Calculated properties

At the r2SCAN meta-GGA level, P substituting for Te (site 1 of 5) in MgCd5SeTe5 [Pm] (1 in 10) shows a lattice constant a of 7.805 Å, a lattice constant b of 4.526 Å, a lattice constant c of 11.16 Å, a mean distance from the doped site to its 4 nearest neighbours of 2.518 Å and a change in volume per atom of -2.851 %.

According to r2SCAN meta-GGA, Cd substituting for Na (site 2 of 2) in Bi1 Na2 O6 Ta1 [R3] (1/8 substitution) has a lattice constant a of 5.582 Å and a change in volume per atom of 1.599 %.

According to r2SCAN meta-GGA, Al6 Ru1 [Cmcm] has a lattice constant a of 7.451 Å, a lattice constant b of 6.504 Å and a lattice constant c of 8.949 Å. Experimentally, Al6 Ru1 (Cmcm) has a = 7.485, b = 6.557, c = 8.971 Å (295 K, powder X-ray diffraction, on the paper's own axes).

According to HSE06 hybrid DFT, Te substituting for W in Ba2 O5 W1 [Pnma] (1/4 substitution) has a lattice constant a of 7.455 Å, a lattice constant b of 5.742 Å, a lattice constant c of 11.52 Å, a mean distance from the doped site to its 6 nearest neighbours of 1.934 Å and a change in volume per atom of 0.415 %.

At the r2SCAN meta-GGA level, Fe substituting for Ru in H4 Mg2 Ru1 [Cmcm] (1/8 substitution) shows a lattice constant a of 6.934 Å, a lattice constant b of 8.338 Å, a lattice constant c of 4.772 Å, a mean distance from the doped site to its 4 nearest neighbours of 1.568 Å and a change in volume per atom of -1.190 %.

According to r2SCAN meta-GGA, Pb substituting for Tl in thallium monotelluride (TlTe) [C2/c] (1/16 substitution) has a lattice constant a of 14.59 Å, a lattice constant b of 13.21 Å, a lattice constant c of 6.195 Å, a mean distance from the doped site to its 10 nearest neighbours of 3.551 Å and a change in volume per atom of 0.492 %.

At the HSE06 hybrid DFT level, Pb substituting for Ag in Ag3 S3 Se1 V1 [R3m] (1/12 substitution) shows a lattice constant a of 8.741 Å, a lattice constant c of 10.68 Å, a mean distance from the doped site to its 4 nearest neighbours of 2.793 Å and a change in volume per atom of 3.821 %.

At the r2SCAN meta-GGA level, Bi substituting for As (site 1 of 2) in As4 La5 S1 [Fmmm] (1/12 substitution) shows a lattice constant a of 6.182 Å, a lattice constant b of 6.176 Å, a lattice constant c of 30.86 Å, a mean distance from the doped site to its 6 nearest neighbours of 3.168 Å and a change in volume per atom of 1.707 %.

According to r²SCAN+D3(BJ), Ta substituting for In (6-fold site) in In3 Se4 [R-3m] (8.33% Ta doping) has a lattice constant a of 4.019 Å, a lattice constant c of 38.71 Å, a mean distance from the doped site to its 6 nearest neighbours of 2.614 Å and a change in volume per atom of 2.342 %.

At the HSE06 hybrid DFT level, Ca1 Cl6 Ge1 Na2 [R3] shows a lattice constant a of 6.975 Å and a lattice constant c of 18.63 Å.

At the HSE06 hybrid DFT level, Cd1 O5 Zn4 [I-4] shows a lattice constant a of 7.363 Å and a lattice constant c of 4.681 Å.

According to DFT (PBEsol), a (110)-oriented film of Bi1 Ca1 Pd1 (roughly 7 angstroms thick) has a lattice constant a of 4.734 Å, a lattice constant b of 6.696 Å, a mean distance to the nearest neighbour of 2.800 Å and a height between the outermost atoms of 4.760 Å.

At the r2SCAN meta-GGA level, Pd substituting for Zn in chalcopyrite ZnSnP2 [I-42d] (1 in 8) shows a lattice constant a of 5.640 Å, a lattice constant c of 11.33 Å, a mean distance from the doped site to its 4 nearest neighbours of 2.337 Å and a change in volume per atom of -0.155 %.

According to r2SCAN meta-GGA, Ni2 Sb1 Zr2 [P4/mbm] has a lattice constant a of 6.823 Å, a lattice constant c of 3.688 Å, a density of 8.156 g/cm³, a mean distance to the nearest neighbour of 2.594 Å and a shortest distance between two atoms of 2.421 Å.

At the rVV10 level, Gd substituting for Bi in tetradymite (Bi2Te2S) [R-3m] (1/14 substitution) shows a lattice constant a of 4.337 Å, a lattice constant c of 30.27 Å, a mean distance from the doped site to its 6 nearest neighbours of 2.987 Å and a change in volume per atom of -0.024 %.

According to DFT (PBEsol), a (010)-oriented film of La1 Ni2 Zn5 (film thickness ~7 Å, plane indexed on the ordered lattice) has a lattice constant a of 3.839 Å, a lattice constant b of 9.179 Å, a mean distance to the nearest neighbour of 2.465 Å and a height between the outermost atoms of 5.993 Å.